HSE06@PBE predicts that a sheet of MoSe2 (-1% biaxial strain in its plane) has a theoretical band gap of 2.00 eV.
MACE-MPA-0 (machine-learned potential) predicts that NbMoN₂ (#164) has a Voigt–Reuss–Hill shear modulus of 176.3 GPa, an isotropic Young's modulus in the Voigt–Reuss–Hill (VRH) scheme of 458.8 GPa, an elastic constant C11 of 598.9 GPa, an elastic constant C12 of 274.8 GPa, an elastic constant C13 of 221.6 GPa and an elastic constant C33 of 848.2 GPa.
DFT (r2SCAN) gives Zn₄S₃Te (#8) a CBM effective mass of 0.19 m0.
DFT (PBE) gives HfZrNiSi₄ (#63) a cell parameter a of 3.687 Å, a b-axis length of 32.52 Å and a lattice parameter c of 3.673 Å.
DFT (LDA) predicts that rock-salt SnSe (Fm-3m) has a Voigt–Reuss–Hill shear modulus of 34.94 GPa, an isotropic Young's modulus in the Voigt–Reuss–Hill (VRH) scheme of 87.95 GPa, an elastic constant C11 of 160.6 GPa, an elastic constant C12 of 10.80 GPa, an elastic constant C44 of 19.79 GPa and a Poisson's ratio from the Hill-averaged bulk and shear moduli of 0.259. In the lab, SnSe (Pnma) shows a shear modulus of 9.7 GPa (ultrasonic pulse echo). In the lab, SnSe (α, Pnma) shows a Young's modulus of 39 GPa and a Poisson's ratio of 0.22.
DFT (PBE) gives CaMg₂Tb₂Mn₁₃ (#166) a formation enthalpy of 0.18 eV atom⁻¹.
DFT (r2SCAN) gives Ga₂AlSb₃ (#6) (+1% strain applied along the [001] axis) a volume per atom of 29.3 Å^3/atom.
hybrid DFT (HSE06) gives Ba₂ScNbO₆ (#25) (under biaxial strain of +2.4% in the (010) plane) a theoretical direct gap E_g,dir of 2.926 eV.
PET-MAD-S 1.6 (machine-learned potential) gives Rb₃TaO₈ (#121) (+2.4% strain applied along the [100] axis) a volume per atom of 16.9 Å^3/atom. In the lab, unstrained Rb3TaO8 (I-42m) shows a volume of 16.76 Å³/atom (diffraction).
PET-OMat-S (machine-learned potential) gives Co₂RuSi₆ (#164) a volume per atom of 13.6 Å^3/atom.
DFT (LDA) predicts that Co3NiSi8 (Pmmm) has a formation enthalpy of -0.59 eV atom⁻¹.
DFT (PBEsol) gives MnP-type nickel monosilicide (#62) (15 GPa) a wavenumber of the lowest-lying optical phonon at the Brillouin zone centre (negative if imaginary) of 174.8 cm⁻¹.
DFT (r2SCAN) predicts that TiW (#65) (under biaxial strain of +1% in the (010) plane) has a D(E) averaged from about 0.2 eV below to about 0.2 eV above E_F of 1.339 states/eV per atom, a mean Fermi speed of 4.110 10⁵ m/s, a strain-induced change in total energy of 2.841 meV/atom and a half-trace of the in-plane stress tensor (compression negative) of 2.716 GPa.
MACE-MPA-0 (machine-learned potential) gives Fe2Pt3Ni3 (P-4m2) a Voigt–Reuss–Hill shear modulus of 89.12 GPa, an isotropic Young's modulus in the Voigt–Reuss–Hill (VRH) scheme of 235.2 GPa, an elastic constant C11 of 288.1 GPa, an elastic constant C12 of 180.2 GPa, an elastic constant C13 of 174.6 GPa and an elastic constant C33 of 321.1 GPa.
PBE+D4 predicts that a sheet of ZnHgBr₄ (in-plane ε_xx = ε_yy = +3.6%) has an electron affinity (EA) of 4.96 eV.
DFT (PBE) gives Na4LiF5 (I4/mmm) (-2% biaxial strain in the (001) plane) a strain-induced change in total energy of 3.371 meV/atom and a half-trace of the in-plane stress tensor (compression negative) of -2.328 GPa.
DFT (PBE) predicts that Nb₂NiC₂ (#127) has a maximum site-projected spin moment of 0.000 μB.
DFT (PBEsol) gives a sheet of BiSbTe₃ (in-plane ε_xx = ε_yy = +0.5%) a theoretical direct gap E_g,dir of 1.038 eV.
DFT (PBE) predicts that CrFeNi₂ (#47) (under biaxial strain of +1.6% in the (001) plane) has a net spin moment of 0.00 μB per atom.
DFT (r2SCAN) predicts that rocksalt calcium telluride (#225) has a volume per atom of 32.6 Å^3/atom. Measurements on it find a volume of 31.93 Å³/atom (diffraction).
SevenNet-0 (machine-learned potential) predicts that Ga₂AlAsSb₂ (#44) (under +1.5% shear between [001] and [100]) has a strain-induced change in total energy of 0.423 meV/atom and a shear stress of 0.326 GPa.
DFT (PBEsol) predicts that LaVO3 (R-3c) (+4.5% shear strain between [11-20] and [1-100]) (remark: doubtful: the cell may not be fully relaxed) has an average nearest-neighbor distance of 2.053 Å, a shortest center-to-vertex distance in the V coordination polyhedron of 1.952 Å and a longest V bond length in the first coordination shell of 1.996 Å.
DFT (PBE) gives RbFeTe₂ (#15) a theoretical direct gap E_g,dir of 0.477 eV.
DFT (r2SCAN) gives W3Mo5N8 (P-6m2) (-0.75% biaxial strain in the (0001) plane) a cell parameter a of 2.826 Å, a lattice parameter c of 23.08 Å, a mass per unit volume of 11.89 g/cc, an average nearest-neighbor distance of 2.153 Å, a shortest center-to-vertex distance in the Mo coordination polyhedron of 2.130 Å and a longest Mo bond length in the first coordination shell of 2.213 Å.